DFT results

With PBE+D3(BJ), we obtain for AuBr (P4_2/ncm) (-2.4% biaxial strain in the (001) plane) a minimum optical phonon frequency ω_min at the Γ point (imaginary modes negative) of 21.38 cm⁻¹, an ε_∞ (isotropic average) of 6.791 and a directionally averaged long-wavelength refractive index of 2.606. As measured, NbN (Fm-3m) at ambient pressure has a band gap of 0 eV (a metal, no gap). Calculations on NbN (P6_3mc) (at 6 GPa) with PBEsol yield a theoretical electronic band gap of 0.0 eV. With MACE-MPA-0 (machine-learned potential), we obtain for MgScAlO4 (R3m) (+1.5% biaxial strain in the (0001) plane) a cell volume per atom of 11 Å³/atom. When BiTeCl (P63mc) is measured, the band gap is 0.7 eV (polar hexagonal layered, optical spectroscopy). With GW (G₀W₀@PBE), we obtain for BiTeCl (P6_3mc) a theoretical E_g^dir of 1.854 eV.